PBE+D3(BJ) run on GaBNP [P6̄m2], (0001)-plane biaxial strain: +2.4% finished: lattice constant a = 3.276 Å, lattice constant c = 6.706 Å, density = 3.344 g/cm³, mean distance to the nearest neighbour = 1.891 Å, shortest distance from P to its first shell of neighbours = 1.891 Å, longest distance from P to its first shell of neighbours = 1.891 Å
r2SCAN run on intermetallic NbCu₅ [R3̄c] finished: lattice constant a = 4.547 Å, lattice constant c = 25.56 Å, density = 8.941 g/cm³, mean distance to the nearest neighbour = 2.548 Å
PBE+U run on GdLaSiP9 [P21/m] finished: lattice constant a = 5.519 Å, lattice constant b = 9.736 Å, lattice constant c = 9.845 Å, β of the conventional cell = 104.8 °
PBE run on TiVO₄ (titanium vanadium oxide) [I4̄m2], +3.6% [001] uniaxial strain finished: lattice constant a = 3.727 Å, lattice constant c = 9.911 Å, density = 3.928 g/cm³, mean distance to the nearest neighbour = 1.921 Å, shortest distance from O to its first shell of neighbours = 1.912 Å, longest distance from O to its first shell of neighbours = 2.047 Å
PBE+D3(BJ) run on ReNbS₂Se₂ [R3m], (0001)-plane biaxial strain: +3% finished: lattice constant a = 3.418 Å, lattice constant c = 34.80 Å, density = 7.091 g/cm³, mean distance to the nearest neighbour = 2.487 Å, shortest distance from S to its first shell of neighbours = 2.414 Å, longest distance from S to its first shell of neighbours = 2.475 Å
PBEsol run on RuPd₂Ni₃Si₃ (ruthenium palladium nickel silicide) [Amm2] finished: lattice constant a = 3.611 Å, lattice constant b = 9.993 Å, lattice constant c = 6.067 Å, density = 8.711 g/cm³, mean distance to the nearest neighbour = 2.320 Å
r2SCAN run on PbAl2ZrO6 [R32] finished: lattice constant a = 5.296 Å, lattice constant c = 12.91 Å, density = 7.121 g/cm³, mean distance to the nearest neighbour = 1.972 Å
PBEsol run on FeB-type NiY finished: lattice constant a = 7.044 Å, lattice constant b = 4.065 Å, lattice constant c = 5.402 Å, density = 6.338 g/cm³, mean distance to the nearest neighbour = 2.658 Å [measured: a = 7.12 Å (single crystal, single-crystal rotation and Weissenberg X-ray photographs, on the paper's own axes)]
PBEsol run on NbMnN (niobium manganese nitride) [I4₁md], (001)-plane biaxial strain: +2% finished: lattice constant a = 4.219 Å, lattice constant c = 7.758 Å, density = 7.786 g/cm³, mean distance to the nearest neighbour = 1.993 Å, shortest distance from Nb to its first shell of neighbours = 2.110 Å, longest distance from Nb to its first shell of neighbours = 2.116 Å
PBE run on YLuO₃ (yttrium lutetium oxide) [P3m1], (112̄0)-plane biaxial strain: +2% finished: lattice constant a = 3.656 Å, lattice constant c = 5.950 Å, density = 7.668 g/cm³, mean distance to the nearest neighbour = 2.249 Å, shortest distance from O to its first shell of neighbours = 2.153 Å, longest distance from O to its first shell of neighbours = 2.681 Å
PBE run on NbSiC2 [P3m1], +1% biaxial strain in the (0001) plane finished: lattice constant a = 3.244 Å, lattice constant c = 16.49 Å, density = 4.809 g/cm³, mean distance to the nearest neighbour = 1.974 Å, shortest distance from C to its first shell of neighbours = 1.906 Å, longest distance from C to its first shell of neighbours = 2.155 Å
PBE run on Zr₂NbN₃ (zirconium niobium nitride) [P3̄m1] finished: lattice constant a = 3.212 Å, lattice constant c = 7.825 Å, density = 7.536 g/cm³, mean distance to the nearest neighbour = 2.258 Å, shortest distance from Nb to its first shell of neighbours = 2.241 Å, longest distance from Nb to its first shell of neighbours = 2.241 Å
r2SCAN+D3(BJ) run on NbW₃S₇Se [P3m1], (0001)-plane biaxial strain: +1% finished: lattice constant a = 3.255 Å, lattice constant c = 24.70 Å, density = 6.942 g/cm³, mean distance to the nearest neighbour = 2.439 Å, shortest distance from S to its first shell of neighbours = 2.415 Å, longest distance from S to its first shell of neighbours = 2.453 Å
PBEsol run on CrPd3Co2O6 [C2/m], +0.75% biaxial strain in the (001) plane finished: lattice constant a = 4.947 Å, lattice constant b = 8.570 Å, lattice constant c = 6.139 Å, density = 7.752 g/cm³, mean distance to the nearest neighbour = 1.925 Å, shortest distance from Cr to its first shell of neighbours = 1.941 Å
PBEsol run on W₃MnCo₄P₄ (tungsten manganese cobalt phosphide) [Pm], (010)-plane biaxial strain: -1.6% finished: lattice constant a = 5.702 Å, lattice constant b = 3.682 Å, lattice constant c = 6.543 Å, density = 11.68 g/cm³, mean distance to the nearest neighbour = 2.215 Å, shortest distance from Mn to its first shell of neighbours = 2.260 Å
PBE run on Ga₃PSb₂ [Imm2] finished: lattice constant a = 4.225 Å, lattice constant b = 12.67 Å, lattice constant c = 5.968 Å, density = 5.028 g/cm³, mean distance to the nearest neighbour = 2.493 Å
PBE+U run on Ho2FeTcO6 [I4/m] finished: lattice constant a = 5.602 Å, lattice constant c = 7.707 Å
PBE run on half-Heusler SnAuMg, under 3 GPa finished: lattice constant a = 6.425 Å, density = 8.516 g/cm³, mean distance to the nearest neighbour = 2.782 Å, shortest distance from Au to its first shell of neighbours = 2.782 Å, longest distance from Au to its first shell of neighbours = 2.782 Å, change in volume = -3.891 % [measured: SnAuMg (F-43m) at ambient pressure: a = 6.41 Å (diffraction)]
PBEsol run on CsCl-type PdMn (remark: not the ground state) finished: lattice constant a = 3.073 Å, density = 9.233 g/cm³, mean distance to the nearest neighbour = 2.661 Å, shortest distance from Pd to another atom = 2.661 Å [measured: a = 3.15 Å (diffraction)]
PBE run on ordered Mg₀.₃₇₅Zn₀.₆₂₅O [Imm2], (010)-plane biaxial strain: +0.75% finished: lattice constant a = 6.638 Å, lattice constant b = 7.852 Å, lattice constant c = 7.961 Å, density = 4.225 g/cm³, mean distance to the nearest neighbour = 1.975 Å, shortest distance from O to its first shell of neighbours = 1.968 Å
PBE+D3(BJ) run on MoWS₃Te [P3m1] finished: lattice constant a = 3.232 Å, lattice constant c = 12.45 Å, density = 7.427 g/cm³, mean distance to the nearest neighbour = 2.462 Å, shortest distance from Te to its first shell of neighbours = 2.705 Å, longest distance from Te to its first shell of neighbours = 2.705 Å
PBEsol run on BaCd2S3 [Cmmm], at 2 GPa finished: lattice constant a = 5.157 Å, lattice constant b = 15.05 Å, lattice constant c = 3.982 Å, density = 4.923 g/cm³, mean distance to the nearest neighbour = 2.615 Å, shortest distance from Ba to its first shell of neighbours = 3.203 Å
PBE run on AlH3 [R-3c] (remark: doubtful) finished: lattice constant a = 4.491 Å [measured: a = 4.449, c = 11.804 Å (powder)]
PBEsol run on In₂YAl₃N₆ (indium yttrium aluminum nitride) [Cm], (001)-plane biaxial strain: -0.5% finished: lattice constant a = 12.28 Å, lattice constant b = 3.327 Å, lattice constant c = 7.871 Å, density = 5.140 g/cm³, mean distance to the nearest neighbour = 1.958 Å, shortest distance from Y to its first shell of neighbours = 2.158 Å
PBE run on Co₃InSnS₂ (cobalt indium tin sulfide) [R3̄m] finished: lattice constant a = 5.304 Å, lattice constant c = 13.63 Å, density = 7.120 g/cm³, mean distance to the nearest neighbour = 2.317 Å, shortest distance from S to its first shell of neighbours = 2.166 Å, longest distance from S to its first shell of neighbours = 2.166 Å [measured: a = 5.314 Å (rhombohedral)]
PBEsol run on InAuO (indium gold oxide) [Cmme] finished: lattice constant a = 6.200 Å, lattice constant b = 8.485 Å, lattice constant c = 4.494 Å, density = 9.210 g/cm³, mean distance to the nearest neighbour = 2.119 Å
LDA run on stishovite (SiO2) [P42/mnm] finished: lattice constant a = 4.158 Å, lattice constant c = 2.663 Å, density = 4.334 g/cm³, mean distance to the nearest neighbour = 1.755 Å [measured: a = 4.179, c = 2.665 Å (powder), density = 4.28 g/cm³ (stishovite, ambient conditions)]
r2SCAN run on Pb₂HfTiO₆ (lead hafnium titanium oxide) [Imm2] finished: lattice constant a = 5.719 Å, lattice constant b = 8.034 Å, lattice constant c = 5.780 Å, density = 9.213 g/cm³, mean distance to the nearest neighbour = 2.045 Å
PBEsol run on LaSbIn₂O₆ [P3̄m1], under 6 GPa finished: lattice constant a = 3.702 Å, lattice constant c = 12.17 Å, density = 6.743 g/cm³, mean distance to the nearest neighbour = 2.139 Å, shortest distance from In to its first shell of neighbours = 2.069 Å, longest distance from In to its first shell of neighbours = 2.137 Å
PBE run on scheelite-type HfGeO₄ finished: lattice constant a = 4.900 Å, lattice constant c = 10.64 Å, density = 8.194 g/cm³, mean distance to the nearest neighbour = 1.853 Å [measured: a = 4.85, c = 10.5 Å (scheelite)]
PBE run on intermetallic IrRh [P4/mmm] finished: lattice constant a = 2.719 Å, lattice constant c = 3.857 Å, density = 17.19 g/cm³, mean distance to the nearest neighbour = 2.719 Å, shortest distance from Ir to its first shell of neighbours = 2.719 Å, longest distance from Ir to its first shell of neighbours = 2.723 Å
r2SCAN run on Lu₂TaNbO₈ (lutetium tantalum niobium oxide) [Immm] finished: lattice constant a = 6.403 Å, lattice constant b = 6.851 Å, lattice constant c = 7.032 Å, density = 8.095 g/cm³, mean distance to the nearest neighbour = 2.014 Å